Simulation summary

| Formula | Space group | System | Theory | Result | experiment |
|---|---|---|---|---|---|
| rhombohedral graphite (C) | No. 166 | - | rev-vdW-DF2 | volume 8.7 Å³/atom | volume = 8.74 Å³/atom (diffraction) |
| Ti2S3Te | P3m1 | - | AM05+SOC | density of states within about 0.2 eV of the Fermi level 0.382 states/eV per atom | - |
| CaCd2Zn2Te5 | R3m | +0.75% uniaxial strain along [0001] | RS-DDH | calculated band gap 1.59 eV | - |
| CdZn₄SSe₄ | No. 160 | - | PBEsol | bulk modulus 63 GPa | - |